First-principles data

α′-Ag₃In (Pm3̄m) was studied in SCAN, where its average volume per atom equals 18.1 Å3/atom. In the lab, it shows a volume of 17.79 Å³/atom (diffraction).